Formula & Space group & System & Functional & Remark & ω$_{max}$(Γ) [1/cm] & experiment \\
\hline
AgNi$_{3}$Ru$_{2}$ & P4/mmm, no. 123 & at the lattice parameters of Fe$_{2}$Ni$_{3}$Ag & r2SCAN meta-GGA & doubtful: it relaxed to a cell whose proportions differ from the given one's by over 8%; without LO-TO splitting & 279 & - \\
TiLi$_{2}$O$_{3}$ & Cmmm, no. 65 & at the lattice parameters of Li$_{2}$ZrO$_{3}$ & DFT (PBEsol) & without LO-TO splitting & 590 & - \\
orthorhombic ScGdO$_{3}$ & - & -1% strain applied along the [001] axis & HSE06 hybrid DFT & without LO-TO splitting & 673 & unstrained ScGdO3 (Pnma): highest zone-centre phonon = 669 cm⁻¹ (single crystal, polarized Raman scattering at room temperature) \\
NbTe$_{2}$Br$_{2}$ & P$\bar{1}$, no. 2 & at the lattice parameters of NbSe$_{2}$Br$_{2}$ & rVV10 & without LO-TO splitting & 262 & - \\
CdSiBi2 & I-42d & +2% uniaxial strain along [100] & r2SCAN meta-GGA & without LO-TO splitting & 295 & - \\
In$_{2}$Zn$_{2}$NiPdTi$_{2}$ & P$\bar{4}$m2, no. 115 & - & MACE-MPA-0 (machine-learned potential) & without LO-TO splitting & 236 & - \\
Hg$_{4}$BeSe$_{5}$ & I$\bar{4}$, no. 82 & +2% (001) biaxial strain, out-of-plane dimension fixed & r2SCAN meta-GGA & without LO-TO splitting & 402 & - \\
Fe$_{2}$YGeSi & I4mm, no. 107 & (001)-plane biaxial strain: -0.75% & r2SCAN meta-GGA & doubtful: it relaxed to a cell whose proportions differ from the given one's by over 8%; without LO-TO splitting & 377 & - \\